{"compound": "diamond-cubic Ge", "system": "(001)-oriented surface, film thickness: 8.5 Å, termination: H", "method": "r2SCAN+D3(BJ)", "theoretical Eg (direct) [eV]": 1.612}
{"compound": "InAlO3", "space_group": "C2/m", "system": "(100) surface, 18.9 Å film", "method": "DFT-PBE", "theoretical Eg (direct) [eV]": 2.647}
{"compound": "zinc-blende AlAs", "space_group": "F-43m", "system": "(110) surface, 18.1 Å film", "method": "RPBE", "theoretical Eg (direct) [eV]": 1.565, "observed": "bulk AlAs (zincblende, F-43m): smallest direct gap = 3.03 eV (300 K, excitonic gap, high impurity content, photoluminescence)"}
{"compound": "AlBAsSb", "space_group": "R3m", "system": "(11-20)-oriented surface, 7.8-Å-thick slab", "method": "DFT-r2SCAN", "theoretical Eg (direct) [eV]": 0.616}
{"compound": "β-BiKS₂", "system": "(11-20)-oriented surface, 6.2-Å-thick slab", "method": "DFT-PBE", "theoretical Eg (direct) [eV]": 0.909, "observed": "bulk BiKS2 (alloy, Fm-3m): band gap = 1.23 eV (diffuse reflectance)"}
{"compound": "zinc-blende AlP", "space_group": "F-43m", "system": "(110) surface, 7.7 Å film", "method": "DFT-PBEsol", "theoretical Eg (direct) [eV]": 1.731, "observed": "bulk AlP (F-43m): smallest direct gap = 3.62 eV (experimental value from Madelung's handbook)"}
{"compound": "Pb4SnS3Te2", "space_group": "I4mm", "system": "(010) surface, 12.5 Å film", "method": "DFT-r2SCAN", "theoretical Eg (direct) [eV]": 0.648}
{"compound": "InBNP", "space_group": "P3m1", "system": "(11-20)-oriented surface, 6.8-Å-thick slab", "method": "HSE03", "theoretical Eg (direct) [eV]": 1.024}